Computed values

When unstrained C (P63/mmc) is measured, the volume is 8.82 Å³/atom (diffraction). According to GFN1-xTB (tight binding), graphite (C) (space group P63/mmc) (-0.5% biaxial strain in the (0001) plane) has a cell volume per atom of 8.5 Å³/atom.

At the PBEsol level, Ta2LaTlO7 (space group P4/mmm, #123) shows an E_form of -2.82 eV per atom.

According to RPBE, CuIr2 (space group I4/mmm, #139) (remark: doubtful: it includes the strain energy of another functional's geometry) has an E_form of 0.12 eV per atom.

According to PBEsol, RuMoV2 (space group Fm-3m, #225) (3 GPa) (remark: without LO-TO splitting) has a highest Γ-point phonon frequency of 255 cm⁻¹.

According to LDA, LiKO2 (space group P6_3/mmc, #194) (remark: doubtful: it includes the strain energy of another functional's geometry) has an E_form of -1.27 eV per atom.

According to r²SCAN, Ti5HfC3N3 (space group Cm, #8) ((100) plane strained biaxially by +2.4%) has a longest N–X distance (X = first-shell neighbor) of 2.255 Å and an out-of-plane strain ε⊥ for the (100) orientation of -1.115 %.

According to WC, AlCuCaLi (space group F-43m, #216) has a calculated Eg of 0.00 eV.

At the PBE+D3(BJ) level, VMoS2Se2 (space group P3m1, #156) ((0001) plane strained biaxially by -1.2%) shows a magnetic moment of 0.13 μB/atom.

Experiment gives GaN (P63mc) a volume of 11.52 Å³/atom (diffraction). According to PBEsol, rock-salt GaN (space group Fm-3m) has a cell volume per atom of 9.6 Å³/atom.

According to optB88-vdW, ThSbTe (space group P4/nmm, #129) has a near-Fermi-level density of states (DOS, window half-width ≈ 0.2 eV) of 0.496 states/eV per atom.

At the LDA level, Nb4KO5F (space group P4/mmm, #123) (sheared by +1.8% between the [100] and [001] axes) shows a near-Fermi-level density of states (DOS, window half-width ≈ 0.4 eV) of 0.243 states/eV per atom.

According to PBEsol, ZrHfN2 (space group P3m1, #156) (12 GPa) has a change in cell volume of -3.932 %.

At the PBEsol level, HfSi4C5 (space group I-4, #82) (remark: without LO-TO splitting) shows a highest Γ-point phonon frequency of 802 cm⁻¹.

At the BLYP level, Ga2NP (space group R3m, #160) shows a cell volume per atom of 17.3 Å³/atom.

When AgLi (Pm-3m) is measured, the density is 5.99 g/cm³ (CsCl type) and a = 3.174 Å (cubic). At the r²SCAN level, CsCl-type AgLi shows a volumetric mass density of 6.180 g/cm^3, an average nearest-neighbor distance of 2.716 Å, an a-axis length of 3.136 Å and an average Li-site bond length (8 nearest neighbors) of 2.716 Å.

Measurements on NaTaO3 (Pm-3m) find a volume of 12.15 Å³/atom (diffraction). According to r²SCAN, cubic perovskite sodium tantalate has a cell volume per atom of 12.3 Å³/atom.

At the PBE level, Co2PCl (space group P-4m2, #115) shows a near-Fermi-level density of states (DOS, window half-width ≈ 0.2 eV) of 1.170 states/eV per atom, an average vF of 1.489 10⁵ m/s, a spin polarization near EF of -63.29 % and a largest local magnetic moment (spin contribution) of 0.886 μB.

At the rSCAN level, a free-standing 2D crystal of MoWSeS2Te (uniaxial strain of +1.6% parallel to the shortest primitive vector) (remark: doubtful) shows an electron affinity χ of 4.61 eV.

According to rev-vdW-DF2, Ti3WTe8 (space group Imm2, #44) has an E_form of -0.44 eV per atom.

According to PBE, SnSiO4 (space group C222_1, #20) (remark: without LO-TO splitting) has a highest Γ-point phonon frequency of 1023 cm⁻¹.

According to AM05, HfO2 (space group P42/nmc) (+1.5% shear strain between [100] and [001]) has an E_strain of 0.179 meV atom⁻¹ and a shear stress component of 0.348 GPa.

Experimentally, unstrained Cs2O (R-3m) has a volume of 33.10 Å³/atom (diffraction). According to PBEsol, anti-CdCl2-type cesium oxide ((0001) plane strained biaxially by -1%) has a cell volume per atom of 33.5 Å³/atom.

At the WC level, tantalum nitride (TaN) (space group P6_3/mmc, #194) shows a near-Fermi-level density of states (DOS, window half-width ≈ 0.2 eV) of 0.256 states/eV per atom and an average vF of 4.789 10⁵ m/s.

According to WC, RuNiAl2 (space group P4/mmm) (-1% uniaxial strain along [100]) has a near-Fermi-level density of states (DOS, window half-width ≈ 0.2 eV) of 0.359 states/eV per atom, an average vF of 5.241 10⁵ m/s, an E_strain of 0.795 meV atom⁻¹ and a tension-positive uniaxial stress of -2.351 GPa.